Computed values

- ScTaCl8 (space group P2), -1% biaxial strain in the (001) plane: r2SCAN+rVV10 calculated band gap 2.36 eV
- orthorhombic ZnSb (space group Pbca), at 4 GPa: DFT (PBEsol) (remark: doubtful: the gap is so narrow that the bands may be crossed or inverted) calculated band gap 0.04 eV [experiment: ZnSb (Pbca) at ambient pressure: band gap 0.56 eV]
- MgSiP2 (space group I-42d), on the lattice of MgSiAs2: PBE0@PBE calculated band gap 2.85 eV [experiment: unstrained MgSiP2 (I-42d): band gap 2.2 eV]
- ordered CuIn0.5Al0.5O2 (space group No. 164), (0001) biaxial strain, ε = -0.8%: HSE03 calculated band gap 1.79 eV
- ordered In0.5Ga0.5Se, 2D slab, +1.5% in-plane biaxial strain: hybrid DFT (HSE06) calculated band gap 1.91 eV
- W2O3S3 (space group No. 35): HSE06+D3(BJ)-ATM (remark: doubtful: the step to a band edge, which was taken from another method's bands, may not hold here) calculated band gap 0.00 eV
- WSSe (space group R3m): GW (G₀W₀@PBE) calculated band gap 1.15 eV [experiment: WSSe (R3m): optical gap 1.77 eV (film, 1 layer, 295 K, micro-photoluminescence peak)]
- ilmenite-type NaNbO3 (space group R-3): DFT (PBEsol) calculated band gap 4.12 eV [experiment: NaNbO3 (Pbcm): optical gap 3.5 eV (at an unstated temperature, by electron energy-loss spectroscopy, on a polycrystal)]
- Ba2OBr2 (space group No. 72): PBE0@PBE calculated band gap 5.14 eV
- cubic spinel CdIn2O4: HSE06@PBE calculated band gap 2.28 eV
- wurtzite MgTe (space group P63mc), at 3 GPa: HSE06@PBE calculated band gap 3.65 eV [experiment: MgTe (β, wurtzite, P63mc) at ambient pressure: band gap 3.49 eV (direct)]
- ordered Cd0.5Zn0.5S (space group No. 186), (10-10) biaxial strain, ε = +1%: PBE0@PBE calculated band gap 3.07 eV
- Al4P3As (space group Cm): revPBE calculated band gap 1.52 eV
- HfZrSnS6 (space group No. 156): HSE06@PBE calculated band gap 1.74 eV
- GePb3 (space group No. 115): SCAN calculated band gap 0.00 eV
- VSn2S6 (space group No. 164), uniaxial ε_[11-20] = -3%, ε⊥ = 0: PBE+D3(BJ) calculated band gap 0.00 eV
- ordered SnS1.5Se0.5 (space group No. 156): optB88-vdW calculated band gap 0.57 eV
- ordered ScIn0.5Al0.5O3 (space group No. 187), using the Sc2GaAlO6 cell parameters: PBE0 calculated band gap 5.34 eV
- BN (space group No. 194), relaxed from the NiAs structure type: GW (G₀W₀@LDA) calculated band gap 2.16 eV [experiment: BN (phase not stated): band gap 5.8 eV (298 K)]
- ZrSnS4, sheet: PW91 calculated band gap 0.31 eV
- ordered ZnSn0.5Ge0.5O3 (space group No. 12), +2% axial strain in the [001] direction: HSE06@PBE calculated band gap 3.21 eV
- C3Si2 (space group No. 160), -3% (11-20) biaxial strain, out-of-plane dimension fixed: DFT (LDA) (remark: doubtful: the gap is so narrow that the bands may be crossed or inverted) calculated band gap 0.13 eV
- t-HfO2: revPBE calculated band gap 4.73 eV [experiment: HfO2 (phase not stated): band gap 5.8 eV (approximate)]
- tetragonal BeSO4: DFT (PBEsol) calculated band gap 6.93 eV